According to DFT (PBEsol), CuO (P42/mmc) (+1.5% biaxial strain in the (100) plane) (remark: without LO-TO splitting) has a highest zone-center phonon of 513 cm⁻¹. As measured, unstrained CuO (monoclinic (tenorite), C2/c) has a highest zone-centre phonon of 625 cm⁻¹ (powder, 300 K, Raman spectroscopy).
According to DFT (PBEsol), As2B2BaO7 (R32) (remark: without LO-TO splitting) has a highest zone-center phonon of 1180 cm⁻¹.
According to rVV10, Ga3In3SSe5 (Cm) (+0.5% biaxial strain in the (001) plane) (remark: without LO-TO splitting) has a highest zone-center phonon of 290 cm⁻¹.
According to DFT (PBEsol), CaHf2Pt2 (I4/mmm) (remark: without LO-TO splitting) has a highest zone-center phonon of 189 cm⁻¹.
At the PET-MAD-S 1.6 (machine-learned potential) level, AsIrLa (I41md) (+2% biaxial strain in the (100) plane) (remark: without LO-TO splitting) shows a highest zone-center phonon of 222 cm⁻¹.
According to HSE06+D3(BJ), cinnabar-type mercury(II) oxide (+4.5% biaxial strain in the (11-20) plane, other dimensions held) (remark: without LO-TO splitting) has a highest zone-center phonon of 654 cm⁻¹.
According to DFT (PBEsol), FrInO2 (I-42d) (remark: without LO-TO splitting) has a highest zone-center phonon of 657 cm⁻¹.
At the r2SCAN meta-GGA level, ordered Sr0.5Ca0.5TiO3 (Pmc21) (remark: without LO-TO splitting) shows a highest zone-center phonon of 829 cm⁻¹.
According to MACE-MPA-0 (machine-learned potential), IrSb (P63/mmc) (+3.6% uniaxial strain along [1-100], other dimensions held) (remark: without LO-TO splitting) has a highest zone-center phonon of 153 cm⁻¹.
According to PET-OMat-S (machine-learned potential), L12 FePt3 (Pm-3m) (-1.6% biaxial strain in the (001) plane) (remark: not the ground state; without LO-TO splitting) has a highest zone-center phonon of 190 cm⁻¹.
According to DFT (PBEsol), chalcopyrite zinc germanium arsenide (+2.4% biaxial strain in the (110) plane) (remark: without LO-TO splitting) has a highest zone-center phonon of 260 cm⁻¹. When unstrained ZnGeAs2 (I-42d) is measured, the highest zone-centre phonon is 276 cm⁻¹ (room-temperature micro-Raman).
According to PET-OMat-S (machine-learned potential), OsV2 (P-3m1) (remark: without LO-TO splitting) has a highest zone-center phonon of 286 cm⁻¹.
According to SevenNet-l3i5+D3(BJ) (machine-learned potential), ClFIY (R3m) (remark: without LO-TO splitting) has a highest zone-center phonon of 306 cm⁻¹.
At the PET-OMat-S (machine-learned potential) level, NbSn2V5 (P-4m2) (remark: without LO-TO splitting) shows a highest zone-center phonon of 253 cm⁻¹.
According to PET-MAD-S 1.6 (machine-learned potential), CaCuLa2 (P4mm) (remark: without LO-TO splitting) has a highest zone-center phonon of 158 cm⁻¹.
At the HSE06 hybrid DFT level, MgV5 (Cmmm) (on the lattice of V5Al) (remark: without LO-TO splitting) shows a highest zone-center phonon of 423 cm⁻¹.